Computed values

| formula | symmetry | case | method | result | expt. |
|---|---|---|---|---|---|
| ErNi3Si2 | P6/mmm | - | PBEsol | a-axis lattice constant 5.070 angstrom; c-axis length 3.618 angstrom; density ρ 8.236 g/cm³; avg. NN distance r_NN 2.427 angstrom; average distance from Er to its 18 nearest neighbors 3.052 angstrom | - |
| pyroxene Ge2MnNaO6 | - | - | HSE06 | a-axis lattice constant 9.859 angstrom; lattice parameter b 8.744 angstrom; c-axis length 5.644 angstrom; lattice parameter β (conventional cell) 105.5 ° | a = 9.851, b = 8.758, c = 5.583 Å (295 K, powder X-ray diffraction, on the paper's own axes) |
| B2Co9Si4 | I-42m | - | r2SCAN | a-axis lattice constant 8.479 angstrom; c-axis length 4.150 angstrom | - |
| C2CuSbSc4 | P-6m2 | Sb-site Pb (Pb_Sb), 1 in 4 | r2SCAN | a-axis lattice constant 3.399 angstrom; c-axis length 13.60 angstrom; relative change in volume per atom 0.767 % | - |
| bismuth ferrite | R-3 | - | PBEsol | a-axis lattice constant 5.221 angstrom; c-axis length 18.10 angstrom | - |
| ZrGe | Pnma | Si substituting for Ge, 1 in 16 | r2SCAN | a-axis lattice constant 7.105 angstrom; lattice parameter b 3.899 angstrom; c-axis length 5.407 angstrom; average distance from the dopant site to its 9 nearest neighbors 2.761 angstrom; relative change in volume per atom -0.412 % | - |
| Ir4Co | - | (0001) film, about 11 Å thick ({111} on the underlying cubic axes) | PBEsol | a-axis lattice constant 2.683 angstrom; avg. NN distance r_NN 2.609 angstrom; out-of-plane distance between the outermost atoms 8.457 angstrom | - |
| Cu2HgS4Sn | I-42m | Cu-site Pd (Pd_Cu), 1 in 10 | r2SCAN | a-axis lattice constant 5.597 angstrom; c-axis length 10.97 angstrom; average distance from the dopant site to its 4 nearest neighbors 2.400 angstrom; relative change in volume per atom 0.673 % | - |
| CdPb4Te5 | C2/m | - | HSE06 | a-axis lattice constant 7.878 angstrom; lattice parameter b 4.548 angstrom; c-axis length 18.71 angstrom; density ρ 7.901 g/cm³; avg. NN distance r_NN 3.195 angstrom; lattice parameter β (conventional cell) 98.07 ° | - |
| C15 Co2Ta | - | Co-site Ti (Ti_Co), 1 in 16 | r2SCAN | a-axis lattice constant 6.801 angstrom; average distance from the dopant site to its 6 nearest neighbors 2.425 angstrom; relative change in volume per atom 2.006 % | - |
| As4Ga6PSb | Pmm2 | - | r2SCAN | a-axis lattice constant 4.041 angstrom; lattice parameter b 4.041 angstrom; c-axis length 17.09 angstrom | - |
| Fr2RbSb | P63/mmc | - | r2SCAN | a-axis lattice constant 6.472 angstrom; c-axis length 12.27 angstrom | - |
| CaHf2Ir2 | I4/mmm | - | r2SCAN | a-axis lattice constant 4.442 angstrom; c-axis length 11.12 angstrom; density ρ 11.83 g/cm³; avg. NN distance r_NN 2.783 angstrom; min. internuclear distance 2.586 angstrom | - |
| BrCaO | C2/m | - | HSE06+D3 | a-axis lattice constant 6.342 angstrom; lattice parameter b 4.438 angstrom; c-axis length 9.463 angstrom; density ρ 3.417 g/cm³; avg. NN distance r_NN 2.245 angstrom; lattice parameter β (conventional cell) 97.04 ° | - |
| NbZn2Ga | P4/mmm | Ge substituting for Ga, 1 in 8 | r2SCAN | a-axis lattice constant 3.873 angstrom; c-axis length 3.995 angstrom; average distance from the dopant site to its 12 nearest neighbors 2.778 angstrom; relative change in volume per atom 0.054 % | - |
| C5NSi5W | P1 | close pair | r2SCAN | a-axis lattice constant 6.221 angstrom; lattice parameter b 6.277 angstrom; c-axis length 6.953 angstrom; minimum N–N separation 2.789 angstrom | - |